SrHfTe$_{6}$, 2D sheet, +4% in-plane biaxial strain by DFT-PBEsol (remark: doubtful) -> work function 5.34 eV
VCrMo2N4 (space group P-3m1), biaxially strained by -2.4% in the (0001) plane by DFT-PBE (remark: doubtful) -> volume 8.9 Å³/atom
ordered Si$_{0.5}$Ge$_{0.5}$ (space group R$\bar{3}$m, No. 166) by DFT (LDA) -> theoretical smallest direct gap 0.468 eV
AgCuCr$_{2}$O$_{4}$ (space group C2/m, No. 12), under +2.25% shear between [100] and [010] by DFT-PBEsol -> net magnetic moment 0.75 μB/atom
Ge3Si (space group P3m1), -1.5% uniaxial strain along [0001], other dimensions held by Tersoff (force field) -> energy relative to the unstrained cell 2.693 meV/atom, uniaxial stress, positive in tension -2.650 GPa
ZrCoBi (space group F$\bar{4}$3m, No. 216), uniaxial [001] strain of -1.5% by GW (G₀W₀@PBEsol) -> theoretical smallest direct gap 1.826 eV
Ga$_{2}$AlPAs$_{2}$ (space group Pm, No. 6), ε$_{biax}$ = +1% in the (001) plane by DFT-PBEsol -> theoretical band gap 0.99 eV
Fe (space group Im$\bar{3}$m, No. 229), bcc starting configuration by RPBE -> volume 11.8 Å³/atom; vs experiment: volume 11.78 Å³/atom (diffraction)
Cu (space group Fm-3m), -3% biaxial strain in the (110) plane by PET-OMAD-S (machine-learned potential) -> energy relative to the unstrained cell 16.59 meV/atom, mean in-plane stress, positive in tension -7.873 GPa
Bi2CuSn (space group Pm) by DFT-PBEsol -> theoretical band gap 0.00 eV
ZrGeSiN4 (space group Pm, #6) by MACE-MPA-0 (machine-learned potential) -> formation energy -0.75 eV/atom
Rb$_{4}$ZrSe$_{4}$ (space group P$\bar{4}$3m, No. 215) by DFT-PBEsol -> lowest optical phonon at the zone centre (negative if imaginary) 27.07 cm⁻¹
YCr$_{4}$Mn$_{3}$O$_{12}$ (space group Im$\bar{3}$, No. 204) by PBE+U -> net magnetic moment 1.20 μB/atom
Sc$_{2}$Te$_{3}$, 2D sheet, uniaxial strain of +2% parallel to the shortest primitive vector by PET-MAD-S 1.6 (machine-learned potential) -> energy relative to the unstrained cell 2.538 meV/atom, uniaxial stress, positive in tension 1.335 N/m
SnGeSeTe (space group Pm) by TASK -> theoretical smallest direct gap 1.120 eV
ordered Al$_{0.75}$In$_{0.25}$N (space group Cm, No. 8), +1.5% strain along the [010] axis, no transverse cell relaxation by DFT-PBEsol (remark: doubtful) -> hole mass (harmonic mean over directions) 1.054 m_e
Zn$_{3}$InFeO$_{6}$ (space group Cm, No. 8) by PBE+U -> formation energy -1.81 eV/atom
ordered WSnS$_{1.5}$Se$_{2.5}$ (space group Pm, No. 6) by hybrid DFT (HSE06) -> theoretical band gap 0.00 eV
Ga$_{2}$AlAsSb$_{2}$ (space group P3m1, No. 156) by DFT (r2SCAN) -> volume 26.8 Å³/atom
Ag$_{3}$NbS$_{4}$ (space group P$\bar{4}$3m, No. 215) by DFT (r2SCAN) -> bulk modulus 25 GPa
ZnSiS3 (space group Cc), +3% uniaxial strain along [001], other dimensions held by DFT-PBEsol (remark: doubtful) -> hole mass (harmonic mean over directions) 1.487 m_e
GeHfO4 (space group Cmmm) by DFT-PBEsol -> density 7.983 g/cm³, mean distance to the nearest neighbour 1.937 Å, lattice constant a 6.500 Å, lattice constant b 6.627 Å, lattice constant c 3.043 Å, mean distance from the Hf site to its 6 nearest neighbours 2.056 Å
Fe$_{4}$Co$_{3}$Ni (space group Cmmm, No. 65), uniaxial [010] strain of -1.5% by MEAM (force field) -> volume 11.6 Å³/atom
NbZrTa$_{2}$O$_{8}$ (space group P$\bar{4}$m2, No. 115) by MACE-MPA-0 (machine-learned potential) -> lowest optical phonon at the zone centre (negative if imaginary) -129.4 cm⁻¹